Calculated properties

| Formula | Space group | Case | Theory | Calculated band gap E_g [eV] | experiment |
|---|---|---|---|---|---|
| LuRe4Al8 | I4/mmm, tetragonal | at a pressure of 4 GPa | DFT-LDA | 0.00 | - |
| TaWCN | Pmm2, orthorhombic | - | hybrid DFT (HSE06) | 0.00 | - |
| chalcopyrite copper gallium diselenide | - | biaxially strained by +1.5% in the (001) plane | PBEsol+U | 0.45 | unstrained CuGaSe2 (chalcopyrite, I-42d): band gap = 1.67 eV |
| scandium tantalate (ScTaO4) | P-4m2, tetragonal | - | GW (G0W0 from PBE) | 3.98 | - |
| SnSiGeO6 | P1, triclinic | - | DFT (r2SCAN) | 3.72 | - |
| CaSnO2 | - | sheet, under an in-plane biaxial strain of +1.6% | HSE06@PBE | 2.64 | - |
| Ba2BiTaO6 | Pmm2 | +3% uniaxial strain along [001] | HSE06@PBE | 3.05 | Ba2BiTaO6 (R-3): band gap = 3.2 eV (film, 40 nm, optical absorption) |
| LaGaO3 | Pnma | on the lattice of LaInO3 | DFT-LDA | 2.09 | unstrained LaGaO3 (orthorhombic perovskite, Pnma): band gap = 4.4 eV |
| ordered Ba0.5Sr0.5HfO3 | P4/mmm, tetragonal | sheared by +4.5% between the [110] and [001] axes | GLLB-SC | 6.45 | - |
| diamond (carbon) | - | - | DFT-LDA | 4.17 | band gap = 5.5 eV (diamond, 300 K) |
| ordered NaTa0.5Nb0.5O3 | Pmm2, orthorhombic | - | SCAN | 2.39 | - |
| β-NaS | P63/mmc | -3% biaxial strain in the (11-20) plane | GW (G0W0 from PBEsol) | 2.86 | - |
| tin monoxide (SnO) | Cmc21, orthorhombic | at a pressure of 2 GPa | PBE+D3(BJ) | 1.00 | SnO (P4/nmm) at ambient pressure: band gap = 0.7 eV (indirect, approximate) |
| ordered In0.6Al0.4P0.6As0.4 | Cm, monoclinic | biaxially strained by +1.5% in the (001) plane | DFT (PBEsol) | 0.84 | - |
| BeCd4Zn3Te8 | Pm, monoclinic | - | HSE06@PBE | 1.97 | - |
| Na2Cd3Se4 | P-43m, cubic | - | HSE06@PBE | 1.78 | - |
| Pd3Hg | Pm-3m, cubic | - | DFT (PBE) | 0.00 | - |
| CrNbS2O10 | P4, tetragonal | ε_[100] = +3%, uniaxial | DFT (PBEsol) | 0.00 | - |
| SnC | R3m | - | HSE06+D3(BJ) | 1.50 | - |
| Mg2ZnO3 | P-3m1, trigonal | biaxially strained by +1% in the (11-20) plane | GW (G0W0 from PBE) | 4.87 | - |
| YScAlN3 | Imm2 | - | SCAN | 0.97 | - |
| cadmium telluride (CdTe) | Fm-3m, cubic | same cell size and shape as YbTe | hybrid DFT (HSE06) | 0.00 | unstrained CdTe (phase not stated): band gap = 1.44 eV (298 K, one of two phases listed, phase not identified) |
| LuInSi2O7 | C2 | - | HSE06@PBE | 5.14 | - |
| GaB12C2 | R-3m, rhombohedral | ε_[0001] = -2.4%, uniaxial | PBE+D3 | 0.00 | - |